Calculated properties

monoclinic palladium nickel tin germanide Pd4Ni2Sn2Ge (Pm) by r²SCAN → formation energy per atom -0.4 eV per atom
CdSnI3Br (Cm) by rev-vdW-DF2 → formation energy per atom -0.9 eV per atom
4H-SiC (P63mc) by PW91 (remark: doubtful: it includes the strain energy of another functional's geometry) → formation energy per atom -0.3 eV per atom [experiment: formation enthalpy -66.6 kJ/mol (4H)]
BaCu2As2 (I4/mmm) by rev-vdW-DF2 (remark: doubtful: it includes the strain energy of another functional's geometry) → formation energy per atom -0.5 eV per atom
ilmenite-type LiNbO3 (R-3) by SevenNet-l3i5 (machine-learned potential) → formation energy per atom -2.5 eV per atom [experiment: LiNbO3 (rhombohedral, R3c): formation enthalpy -1342 kJ/mol, or -2.782 eV/atom (powder, 298 K, oxide melt solution calorimetry with thermochemical cycle)]
Ge2Si (P3m1) by PBEsol → formation energy per atom 0.0 eV per atom
SiGe (Iba2) by PBEsol → formation energy per atom 0.1 eV per atom
monoclinic strontium calcium nitride SrCaN (P2/m) by AM05 (remark: doubtful: it includes the strain energy of another functional's geometry) → formation energy per atom -0.8 eV per atom
Mn3Co3AsP2 (P-62m) by MACE-MPA-0 (machine-learned potential) → formation energy per atom -0.5 eV per atom
Sn2GeSi21 (Cm) by PW91 (remark: doubtful: it includes the strain energy of another functional's geometry) → formation energy per atom 0.1 eV per atom
HfSi2C3 (Cmc21) by r²SCAN (remark: doubtful) → formation energy per atom -0.3 eV per atom
aluminum nitride AlN by PW91 (remark: doubtful: it includes the strain energy of another functional's geometry) → formation energy per atom -1.5 eV per atom [experiment: formation enthalpy -318 kJ/mol (298.15 K)]
rhombohedral titanium aluminum oxide Ti3AlO6 (R3) by PBEsol → formation energy per atom -3.0 eV per atom
tetragonal intermetallic LaCu2Sn2 (P4/nmm) by PET-OMat-S (machine-learned potential) → formation energy per atom -0.5 eV per atom
monoclinic Sr3Ge2As4 (P21/c) by PET-MAD-S 1.6 (machine-learned potential) → formation energy per atom -1.0 eV per atom
tetragonal calcium titanium nitride CaTiN2 (I-42d) by vdW-DF-C09 → formation energy per atom -1.8 eV per atom
orthorhombic hafnium tin sulfide HfSnS4 (Imma) by r²SCAN (remark: doubtful: it includes the strain energy of another functional's geometry) → formation energy per atom -1.1 eV per atom
orthorhombic iron nickel boride FeNiB2 (Pmn21) by LDA (remark: doubtful: it includes the strain energy of another functional's geometry) → formation energy per atom -0.4 eV per atom
monoclinic AlGa2P2As (Cm) by SevenNet-0 (machine-learned potential) → formation energy per atom -0.5 eV per atom
orthorhombic ordered Hf0.25Ti0.75O2 (C222) by LAK (remark: doubtful: it includes the strain energy of another functional's geometry) → formation energy per atom -3.5 eV per atom
beta-Cu2BaS2 by PBE (remark: doubtful: it includes the strain energy of another functional's geometry) → formation energy per atom -0.9 eV per atom
orthorhombic ordered Si0.5Sn0.5 (Amm2) by SevenNet-l3i5 (machine-learned potential) → formation energy per atom 0.2 eV per atom
orthorhombic NbPSe (Immm) by LDA (remark: doubtful: it includes the strain energy of another functional's geometry) → formation energy per atom -0.8 eV per atom
theta-Al2O3 by LDA (remark: doubtful: it includes the strain energy of another functional's geometry) → formation energy per atom -3.4 eV per atom [experiment: Al2O3 (phase not stated): formation enthalpy -400 kcal/mol (approximate value)]